| formula | space group | case | theory | remark | result | experimental value |
|---|---|---|---|---|---|---|
| ordered Ge₀.₅Si₀.₅O₂ | P2₁/c | under uniaxial strain of -0.75% in the [001] direction | DFT-PBEsol | - | longest Si bond length in the first coordination shell 1.837 Å; mean transverse normal strain 0.211 % | - |
| silicon dioxide (SiO₂) | Ima2 | +1% biaxial strain parallel to (001) | revPBE+D3 | doubtful: it relaxed to a cell whose proportions differ from the given one's by over 8% | electron effective mass m* 1.20 mₑ | SiO2 (amorphous): electron mass 0.5 m_e (film, tunnelling effective mass, thermally grown thin oxide, Fowler-Nordheim tunnelling) |
| ordered HgS₀.₅Se₀.₅ | Cm | - | PET-OMAD-S (machine-learned potential) | - | ΔEf -0.19 eV atom⁻¹ | - |
| LiAgGa₂S₄ | I4̄2m | - | DFT-PBEsol | - | softest optical mode frequency at q = 0 (negative if unstable) 60.01 cm-1 | - |
| ordered ReSe₀.₇₅Te₁.₂₅ | P3m1 | - | rev-vdW-DF2 | - | total magnetic moment per atom 0.06 μB/atom | - |
| ordered W₀.₅Mo₀.₅O₃ | Imma | - | DFT-r2SCAN | - | unit cell dimension a 7.487 Å; unit-cell parameter b 7.487 Å; unit cell dimension c 8.039 Å; theoretical density 5.539 g/cc; average nearest-neighbor distance 1.812 Å; longest Mo bond length in the first coordination shell 1.897 Å | - |
| alpha-zinc diphosphide | - | - | PET-OMat-S (machine-learned potential) | - | volume 20.2 Å³/atom | volume 19.99 Å³/atom (diffraction) |
| Pb₂CdSn₃Te₆ | P4/mmm | under uniaxial strain of +0.5% in the [110] direction | DFT-PBEsol | - | volume 31.2 Å³/atom | - |
| Pb₂ZrHfO₆ | Cm | - | SevenNet-l3i5 (machine-learned potential) | - | bulk modulus B 119 GPa | - |
| BaPd₅ | P6/mmm | - | DFT (LDA) | - | density of electronic states g(E) within roughly 0.2 eV on either side of the Fermi level 0.895 states/eV per atom | - |
| RuCuAl | F4̄3m | +3% biaxial strain parallel to (111) | vdW-DF2 | without LO-TO splitting | maximum zone-center phonon frequency (no LO-TO splitting) 247 cm-1 | - |
| TaCrN₂ | P4/mmm | +4.5% equibiaxial strain in (001), other strain components zero | SevenNet-l3i5 (machine-learned potential) | - | energy relative to the unstrained structure 64.57 meV per atom; mean in-plane normal stress in the tension-positive convention 20.66 GPa | - |
| ordered Hf₀.₂₅Ti₀.₇₅O₂ | C222 | under uniaxial strain of +2.4% in the [010] direction | GFN1-xTB (tight binding) | - | energy relative to the unstrained structure 1.155 meV per atom; uniaxial stress σ (positive in tension) 1.444 GPa | - |
| Sc₃Ti₂N₃O₄ | I4̄m2 | - | DFT-PBEsol | - | harmonic average of the effective mass of holes over crystal directions 0.385 mₑ | - |
| Ba3HfO5 | I4/mcm | - | DFT (LDA) | - | theoretical density 7.118 g/cc; average nearest-neighbor distance 2.257 Å; unit cell dimension c 12.22 Å; average distance from the Hf site to its 4 nearest neighbors 1.922 Å | - |
| Zr₂WMo₃N₆ | P3m1 | - | DFT-PBEsol | - | volume 10.5 Å³/atom | - |